Calculated properties

D023 ZrAl3 (I4/mmm), neutral Al-on-Zr antisite, 40-atom cell by r2SCAN -> density of states within about 0.4 eV of the Fermi energy 0.302 states/eV per atom
orthorhombic GeSe, sheet, layer count 2 by rev-vdW-DF2 -> ionisation energy 4.73 eV [lab value: GeSe (orthorhombic (GeS-type, Pnma)): ionisation energy 5.47 eV (photoemission)]
In<sub>6</sub>Ga<sub>2</sub>Se<sub>6</sub>TeS, sheet by revTPSS -> calculated VBM–CBM gap 1.63 eV
rocksalt TiC by PBEsol -> density of states within about 0.4 eV of the Fermi energy 0.159 states/eV per atom, G<sub>VRH</sub> 191.2 GPa, Hill-averaged Young's modulus 463.5 GPa, second-order elastic constant C<sub>11</sub> 554.4 GPa, second-order elastic constant C<sub>12</sub> 125.5 GPa, second-order elastic constant C<sub>44</sub> 177.1 GPa [lab value: shear modulus 182 GPa (isotropic average of measured elastic constants), Young's modulus 460 GPa (sound velocity), C11 500 GPa (NaCl structure), C12 113 GPa, C44 175 GPa (NaCl structure)]
hexagonal Zn<sub>3</sub>SSe<sub>2</sub> (P6<sub>3</sub>mc), (10-10) slab, 6.9 Å thick film by RPBE+U -> CBM depth below vacuum 3.57 eV
rhombohedral CdCoTe<sub>2</sub> (R3m) by MACE-MPA-0 (machine-learned potential) (remark: not the ground state) -> bulk modulus B 34 GPa
YScAl4N6 (Pm) by mBJ -> calculated VBM–CBM gap 2.26 eV
monoclinic LiNH<sub>2</sub>O<sub>3</sub> (P2<sub>1</sub>/c), sheet, layer count 2 by r2SCAN (remark: doubtful) -> directionally averaged hole effective mass (harmonic mean) 3.731 m_0
ScSbSeTe2 (R3m) by optB88-vdW -> density of states within about 0.4 eV of the Fermi energy 0.056 states/eV per atom
rhombohedral In<sub>4</sub>AlP<sub>3</sub>As<sub>2</sub> (R3m), (11-20) slab, 4.2 Å thick film by HSE06 -> CBM depth below vacuum 3.35 eV
Ag, (0001) film, ≈14 Å thick, Ag → In substitution at the outermost Ag sites by PBE -> workfunction 3.78 eV
rhombohedral TiNiSi<sub>4</sub> (R-3m), (11-20) slab, 5.5 Å thick film by RPBE (remark: doubtful: it includes the strain energy of another functional's geometry) -> specific surface energy 1.40 J m⁻²
HfO2 (Pca21), (100) surface, 7.9 Å film by HSE06@PBE -> CBM depth below vacuum 2.46 eV [lab value: HfO2 (phase not stated): electron affinity 2.7 eV]
tetragonal TeO<sub>2</sub> (P4<sub>3</sub>2<sub>1</sub>2), (001) slab, 9.3 Å thick film by PBE+D3(BJ) -> CBM depth below vacuum 3.33 eV
tetragonal Zr<sub>2</sub>N (P4<sub>2</sub>/mnm), (001) slab, 4.9 Å thick film by PBEsol -> specific surface energy 2.38 J m⁻²
triclinic Hf<sub>4</sub>TiSnS<sub>12</sub> (P-1) by r2SCAN+D3(BJ) -> calculated VBM–CBM gap 0.59 eV
trigonal WMo<sub>3</sub>S<sub>4</sub>Te<sub>4</sub> (P3m1), P-on-S substitution (site 3 of 4), site fraction 1/16 by r2SCAN+rVV10 -> substitutional energy 1.42 eV
Sr2F3Cl (R3m) by PBEsol+D3(BJ) -> effective mass of electrons 0.48 m_0
monoclinic CdZn<sub>5</sub>Se<sub>5</sub>Te (Cm), neutral Se self-interstitial, pure-element reservoirs, 36-atom supercell by LDA (remark: doubtful: it includes the strain energy of another functional's geometry) -> energy of formation 1.56 eV
Cu2GeTe3 (Imm2) by SevenNet-0 (machine-learned potential) -> mean atomic volume 27.5 A^3/atom
trigonal In<sub>2</sub>GaP<sub>3</sub> (P3m1), Si-on-P substitution (site 5 of 6), 4.17% Si substitution by PBEsol -> calculated largest E<sub>g</sub> near the Fermi energy 0.567 eV, calculated electronic gap between occupied and empty levels 0.000 eV
monoclinic FeCo<sub>2</sub>Pt<sub>3</sub> (C2/m), (010) slab, 7.6 Å thick film by PBE -> density of states within about 0.2 eV of the Fermi energy 1.160 states/eV per atom, spin polarization near E<sub>F</sub> -58.53 %, max. atomic spin moment m<sub>s</sub> 3.141 μ_B
orthorhombic Sc<sub>2</sub>Pt<sub>3</sub>Si<sub>2</sub> (Pbam) by r2SCAN+rVV10 (remark: doubtful: it includes the strain energy of another functional's geometry) -> formation energy per atom -1.28 eV/atom
orthorhombic Fe<sub>2</sub>CoCu (Pmmm), (110) slab, 4.2 Å thick film by PBE -> calculated VBM–CBM gap 0.00 eV
rhombohedral Cd<sub>2</sub>PCl (R3m), (11-20) slab, 4.3 Å thick film by revPBE+D3 -> CBM depth below vacuum 3.46 eV
monoclinic ZrPtSe<sub>4</sub> (P2/m), sheet, layer count 2 by PBE+D3(BJ) (remark: doubtful: the cells may differ in a second way, such as a distortion that only some of them made, so their differences needn't come from the stated change) -> ionisation energy 5.31 eV
orthorhombic MgZnO<sub>2</sub> (Pmc2<sub>1</sub>) by HSE06@PBE -> calculated VBM–CBM gap 3.74 eV [lab value: Mg0.5Zn0.5O (alloy): band gap 4.5 eV (film, metastable solid solution)]
MgGaN (P4/nmm), neutral Ga-on-Mg antisite, 24-atom cell, from the pure elements by PBEsol -> energy of formation 1.61 eV
2H-SiC, neutral Si monovacancy, biaxially strained by +1.5% in the (0001) plane, cell of 36 atoms by PBE -> average outward breathing displacement of the defect's nearest neighbours 0.212 Å, maximum host-atom displacement 0.232 Å
full-Heusler VMn<sub>2</sub>Al, (110) slab, 8.1 Å thick film by r2SCAN (remark: doubtful) -> workfunction 4.87 eV
MgMnS3 (R-3) by PBEsol -> calculated largest E<sub>g</sub> near the Fermi energy 0.534 eV, calculated electronic gap between occupied and empty levels 0.534 eV
α-SnSe (Pnma), sheet, 1 layer by r2SCAN -> CBM depth below vacuum 3.31 eV [lab value: SnSe (orthorhombic (GeS-type, Pnma)): electron affinity 4.03 eV ((100) face, photoemission plus optical absorption)]